Computed values

Cu8Ge3 in R-3c; r2SCAN+rVV10; E_form 0.0 eV per atom
ZnC2O4 in P21/c; r2SCAN+rVV10; E_form -1.4 eV per atom; vs measured: formation enthalpy = -984.7 kJ/mol, or -1.458 eV/atom (powder)
LiNi4As2 in P42/mnm; r²SCAN; E_form -0.4 eV per atom
AgZn2InS4 in I-4; r²SCAN; E_form -0.8 eV per atom
CsMoO2F3 in Imma; r2SCAN+rVV10; E_form -2.7 eV per atom
SrPd6HgBi4 in P-1; r²SCAN; E_form -0.4 eV per atom
Nb2C in Pnma; r²SCAN; E_form -0.6 eV per atom; vs measured: Nb2C (phase not stated): formation enthalpy = -194.97 kJ/mol (298 K)
CuInTeS in Cc; r2SCAN+rVV10; E_form -0.5 eV per atom
LuPtIn in P-62m; r²SCAN; E_form -1.1 eV per atom
Mg8FeIr7F48 in R-3; r²SCAN; E_form -2.5 eV per atom
Ho4Ni4Ga16H in P1, no spin; r²SCAN; E_form -0.5 eV per atom
Mn5GeB2 in I4/mcm; r²SCAN; E_form -0.3 eV per atom
D023-ZrGa3 in I4/mmm; r²SCAN; E_form -0.5 eV per atom
La2AlTe in Cmcm; r2SCAN+rVV10; E_form -1.1 eV per atom
Ag2InAlTe4 in I-4; r2SCAN+rVV10; E_form -0.4 eV per atom
Mg8Al16Ge8PN31 in Cm; r2SCANh; E_form -1.1 eV per atom
BaPd4B in Pnma; MS2; E_form -0.4 eV per atom
Ca5Sn3O in I4/mcm; r²SCAN; E_form -1.3 eV per atom
LaNi2B2 in I4/mmm; r²SCAN; E_form -0.4 eV per atom
Zr2Nb2Pt in I4/mmm; r²SCAN; E_form -0.5 eV per atom
SiPN3 in Cc; HSE; E_form -0.7 eV per atom
Y7IrV8O32 in I-4; r2SCANh; E_form -3.0 eV per atom
AgBi4Te7 in P-3m1; r2SCAN+D4; E_form -0.2 eV per atom
Li32Ta31SiO64 in Cm; r²SCAN; E_form -2.6 eV per atom